Computed values

According to rev-vdW-DF2, cubic VMnFeAl (space group F-43m) (remark: doubtful: it includes the strain energy of another functional's geometry) has a formation energy of -0.4 eV/atom. At the DFT-r2SCAN level, rhombohedral Sc₄Al₃N₇ (space group R3m) shows a calculated widest gap near the Fermi level of 0.695 eV and a calculated gap between filled and empty levels of 0.695 eV. According to HISS, the neutral B interstitial (Bᵢ) in orthorhombic HfRhAs (space group Pnma) (cell size N_atoms = 24) has a density of states within about 0.4 eV of the Fermi level of 0.248 states/eV per atom. According to OFR2, monoclinic HfZn₃AlGa₂ (space group C2/m) has a formation energy of -0.2 eV/atom. According to DFT-r2SCAN, rhombohedral ordered Mg₀.₂₅Zn₀.₇₅CN₂ (space group R-3m) has an electron effective mass of 0.63 m_e. According to DFT-r2SCAN, a neutral Pb vacancy defect (Vac_{Pb}) in monoclinic ScPb₂BiO₆ (space group P2₁/c) (40-atom cell, μi = μi(pure element)) has a formation energy of 4.0 eV. At the MACE-MPA-0 (machine-learned potential) level, monoclinic ordered KIrTe₁.₅Se₀.₅ (space group Cm) shows a transverse speed of sound in a polycrystal of 1.822 km/s and an elastic Debye temperature of 201.1 K. At the optB88-vdW level, Ca substituting for Au in Au (space group Fm-3m) (3.7% Ca) shows a density of states within about 0.4 eV of the Fermi level of 0.305 states/eV per atom. According to BEEF-vdW, Pb substituting for Ge (site 1 of 3) in RhGe4 (space group P3121) (1 in 24) has a density of states within about 0.4 eV of the Fermi level of 0.289 states/eV per atom. According to DFT-r2SCAN, an In-on-vanadium substitution (In_{V}) in A15 V₃Sn (substitution level 1/24) has a substitution energy of 0.9 eV. According to DFT-r2SCAN, PtSbSe (space group Pmn21) has a lattice constant a of 4.072 Å, a lattice constant b of 5.247 Å, a lattice constant c of 6.351 Å, a density of 9.688 g/cm³, a mean distance to the nearest neighbour of 2.619 Å and a mean distance from Sb to its 4 nearest neighbours of 2.654 Å. At the DFT-HSE06 level, orthorhombic Ag₆NiRh₂Au₃ (space group Cmmm) shows a density of states within about 0.4 eV of the Fermi level of 0.331 states/eV per atom, a spin polarisation near the Fermi level of -23.59 %, a largest spin moment on one atom of 0.985 μB and an energy of mixing from Ag2NiAu and Ag2RhAu in the P4/mmm structure of -45.70 meV/atom. According to DFT (LDA), tetragonal Lu₂NbVO₈ (space group I-4m2) has a formation energy of -3.4 eV/atom. According to GAM, the (110) surface of MnCoPtAl (space group F-43m) (4.2 Å film) (remark: doubtful) has a spin polarisation near the Fermi level of -53.43 %. At the vdW-DF3-opt1 level, the (10-10) surface of La3In2Ge (space group P-3m1) (9.3 Å film) shows a density of states within about 0.2 eV of the Fermi level of 1.090 states/eV per atom. At the r2SCAN+rVV10 level, the (010) facet of monoclinic ordered Ga₂Se₁.₅Te₁.₅ (space group Cm) (8.1 Å thick film) shows a calculated smallest direct gap of 1.844 eV. According to DFT-r2SCAN, the (110) facet of orthorhombic MgCu₂SiS₂Se₂ (space group Fmm2) (11.0 Å thick film) has an electron affinity of 4.2 eV. At the DFT (LDA) level, Cl substituting for P (next to 6 Cr and 3 Nb) in NbCrP (space group P31m) (1 in 9) (remark: doubtful: it includes the strain energy of another functional's geometry) shows a substitution energy of 3.7 eV. At the DFT-PBEsol level, In substituting for Mn in MnCo2Sn (space group Fm-3m) (1 in 8) shows a substitution energy of 1.0 eV. At the DFT-HSE06 level, a neutral Ag-on-Pd antisite (Ag_{Pd}) in tetragonal Pd₄Ag₃Te (space group I4/mmm) (32-atom cell, μi = μi(pure element)) (remark: doubtful: it includes the strain energy of another functional's geometry) shows a formation energy of 0.5 eV. According to DFT-HSE06, the (10-10) facet of hexagonal CsMgBr₃ (space group P6₃/mmc) (13.1 Å thick film) has a calculated band gap of 5.3 eV. At the MACE-MPA-0+D3(BJ) (machine-learned potential) level, rhombohedral BaGa₂B₂O₇ (space group R32) shows a volume of 16 Å³/atom. In the lab, BaGa2B2O7 (Cmcm) shows a volume of 12.36 Å³/atom (diffraction). According to DFT-PBEsol, Hg3Mg2S4Se (space group Imm2) has a density of states within about 0.4 eV of the Fermi level of 0.248 states/eV per atom. According to OFR2, a Sb-on-Ti substitution (Sb_{Ti}) in orthorhombic TiGe₃O₈ (space group Pmmm) (substitution level 1/4) has a calculated widest gap near the Fermi level of 1.389 eV and a calculated gap between filled and empty levels of 0.075 eV. At the rVV10 level, a neutral Cl vacancy defect (Vac_{Cl}) (site 2 of 2) in monoclinic MoO₂Cl₂ (space group Cc) (cell size N_atoms = 30) (remark: doubtful: the result may have an error that comes from the set-up or the analysis) shows a largest spin moment on one atom of 0.311 μB. At the SG4 level, the neutral N interstitial (Nᵢ) in tetragonal ordered Ag₃In₀.₂₅Al₀.₇₅ (space group P4/mmm) (32-atom cell, μi = μi(pure element)) (remark: doubtful: it includes the strain energy of another functional's geometry) shows a formation energy of 1.1 eV. At the DFT-PBEsol level, rhombohedral Rh₂Co₅ (space group R-3m) shows a magnetic moment of 1.4 μB/atom. According to DFT-PBEsol, FeRhS4 (space group P21/c) has a lattice constant a of 5.485 Å, a lattice constant b of 5.482 Å, a lattice constant c of 5.479 Å, a density of 5.784 g/cm³, a mean distance to the nearest neighbour of 2.231 Å and a β of the conventional cell of 90.22 °. At the r2SCAN+D3(BJ)-ATM level, the (101) facet of anatase (TiO₂) (10.5 Å thick film) shows a surface energy of 0.8 J/m2. Measurements on TiO2 (anatase, I41/amd) find a mean surface energy of 0.74 J/m² (anhydrous surface). At the optB86b-vdW level, a neutral La vacancy defect (Vac_{La}) (site 2 of 3) in monoclinic La₃LuO₆ (space group Pm) (cell size N_atoms = 30) shows a largest spin moment on one atom of 0.510 μB. According to MACE-MPA-0 (machine-learned potential), the (010) facet of monoclinic ordered Si₀.₅Ge₀.₅ (space group Cm) (7.9 Å slab, dangling bonds saturated with H) has a surface energy relative to the bulk and H2 molecules of 0.171 J/m². According to DFT-PBEsol, the (100) facet of tetragonal TaSi₂C₃ (space group I-4m2) (4.8 Å thick film) has a surface energy of 2.1 J/m2.